{"compound": "Ba2Ag5LaSe5S", "space_group": "Cm", "system": "+1% biaxial strain in the (010) plane", "method": "DFT (PBEsol)", "remark": "doubtful", "total (electronic + ionic) dielectric constant": 16.0}
{"compound": "trigonal BSe", "space_group": "P-3m1", "method": "r²SCAN+rVV10", "E_f [eV/atom]": -0.22}
{"compound": "BaCu2As2", "space_group": "P4/nmm", "system": "on the lattice of BaCu2Sb2", "method": "HSE06 hybrid DFT", "remark": "without LO-TO splitting", "top zone-centre optical mode [cm^-1]": 145}
{"compound": "SrCaPtAu", "space_group": "F-43m", "method": "LAK", "E_f [eV/atom]": -0.93}
{"compound": "orthorhombic CuSbS", "space_group": "Pnma", "system": "lattice parameters set to CuSbSe values", "method": "r2SCAN meta-GGA", "nearest-neighbor distance averaged over all atoms [Å]": 2.397, "mean bond length between the S site and its 4 nearest neighbours [Å]": 2.416}
{"compound": "cubic Li8Po3Te", "space_group": "Pm-3m", "method": "PET-MAD-S 1.6 (machine-learned potential)", "average volume per atom [Å³/atom]": 24.6}
{"compound": "trigonal GaAlPBi", "space_group": "P3m1", "method": "DFT (PBEsol)", "remark": "without LO-TO splitting", "top zone-centre optical mode [cm^-1]": 362}
{"compound": "cubic MnGa4", "space_group": "Im-3m", "system": "(001) plane strained biaxially by -1%", "method": "HISS", "calculated bandgap energy [eV]": 0.00, "observed": "unstrained MnGa4 (Im-3m): band gap 0 eV (a metal, no gap)"}